Calculated properties

Calculations on CsCuHfS3 in P21/m with HSE yield a theoretical minimum direct band gap of 1.52 eV and a theoretical E_g^SOC of 1.48 eV. Experiment gives CsCuHfS3 (Cmcm) a band gap of 1.7 eV (powder, diffuse reflectance).

With r²SCAN+rVV10, we obtain for cobalt ditelluride in R-3m a theoretical density of 6.99 g/cm^3, an E_coh of 3.45 eV per atom and a DOS at the Fermi level of 0.521 per eV per atom. Experiment gives CoTe2 (marcasite, Pnnm) a density of 8 g/cm³ (from X-ray cell) and a cohesive energy of 3.1 eV per atom (atomization enthalpy at 298 K, emf cell).